Calculated properties

- BiPS₄ (Ibca): MS2 volume 24.5 Å³ per atom; vs observed: volume 24.13 Å³/atom (diffraction)
- CsSbS2 (P21/c): DFT-PBEsol calculated band-gap energy 1.66 eV
- Ba2GaSe4 (P21/c), on the r2SCAN+rVV10 structure: G₀W₀@r²SCAN, plus r²SCAN's shift by spin-orbit coupling calculated band-gap energy 2.51 eV; vs observed: band gap 1.63 eV (UV/vis/NIR diffuse reflectance)
- beta-K₂SO₄: DFT-PBEsol (remark: the highest of several in any direction) ωLO(Γ) 1166 cm-1
- KFeO2 (Pbca): hybrid DFT (HSE06) spin magnetic moment μS on the iron atom 3.72 Bohr magnetons; vs observed: ordered moment 3.91 μB (for Fe, neutron powder diffraction)
- sulvanite Cu3VS4 (P-43m): PET-MAD, harmonic, on a structure that the potential relaxed and DFT didn't (remark: without LO-TO splitting) maximum zone-center phonon frequency (no LO-TO splitting) 431 cm-1
- orthoferrite YbFeO₃: r²SCAN+D4 (remark: in its own antiferromagnetic order) net magnetization 0.00 μ_B/atom; vs observed: saturation moment per atom 0.009 μB (orthoferrite, in a saturating field, weak ferromagnetic moment of canted antiferromagnet)
- A15 Ti₃Ir (Pm-3n): vdW-DF-cx unit cell dimension a 4.960 angstrom; vs observed: a = 5.009 Å (A15)
- pyrophanite (MnTiO₃) (R-3): HSE06+D3 (remark: D3 may have made this false) spin magnetic moment μS on the manganese atom 4.14 Bohr magnetons; vs observed: ordered moment 4.55 μB (I, for Mn, neutron diffraction)
- zircon-type ScPO₄ (I4₁/amd): rev-vdW-DF2 unit cell dimension a 6.601 angstrom, c lattice constant 5.817 angstrom; vs observed: a = 6.578, c = 5.796 Å (tetragonal)
- InPS₄ (I-4): HSEsol unit cell dimension a 5.678 angstrom, c lattice constant 8.938 angstrom; vs observed: a = 5.59 Å (tetragonal)
- NbIr (P4/mmm): BLYP volume 16.8 Å³ per atom; vs observed: volume 15.66 Å³/atom (diffraction)
- δ-MoN (P6₃mc): PBE+D3 C33 772 GPa, C44 281 GPa, C66 183 GPa
- Ni (Fm-3m): PBE0 volume 10.8 Å³ per atom; vs observed: volume 10.94 Å³/atom (293 K, diffraction)
- YAB (YAl3(BO3)4) (R32): vdW-DF2 G_iso 86.2 GPa, polycrystalline Young's modulus E 223 GPa, Poisson coefficient ν in the isotropic approximation 0.293, C11 370 GPa, C12 180 GPa, C13 82.0 GPa; vs observed: C11 404.7 GPa (295 K, ultrasonic pulse-echo), C12 211.4 GPa (295 K, ultrasonic pulse-echo), C13 97.5 GPa (295 K, ultrasonic pulse-echo)
- rutile NiF2 (P42/mnm): DFT (r2SCAN) formation energy from the elements -2.26 eV/atom; vs observed: formation enthalpy -651.5 kJ/mol (298 K)
- alpha-Cs₃Sb₂Cl₉ (P321): DFT-PBEsol calculated minimum direct band gap 2.25 eV; vs observed: Cs3Sb2Cl9 (orthorhombic beta phase, Pnma): optical gap 2.86 eV (UV-vis absorption)
- inverse Heusler Fe₂CoGa: B3LYP formation energy from the elements -0.03 eV/atom
- rock-salt BaO (Fm-3m): PBE0 unit cell dimension a 5.531 angstrom; vs observed: a = 5.523 Å (face-centred cubic)
- NiSO₄·H₂O (C2/c): rVV10 calculated band-gap energy 1.73 eV
- HgCl₂ (Pnma): DFT-PBEsol (remark: it relaxed far from the starting structure) volume 28.1 Å³ per atom; vs observed: volume 27.37 Å³/atom (diffraction)
- fluorite-type AuIn₂: hybrid DFT (HSE06) C33 87.4 GPa, C44 25.1 GPa, C66 25.1 GPa
- monoclinic MgWO₄, on the r2SCAN structure: r²SCAN with independent particles and HSE06's gap, at long wavelengths refractive index n 2.10, optical birefringence 0.102; vs observed: refractive index 1.988 (at 633 nm, least principal value, prism coupler)
- Ba₃InS₄Cl (I4/mcm): DFT (LDA) volume 26.1 Å³ per atom; vs observed: volume 27.93 Å³/atom (296 K, diffraction)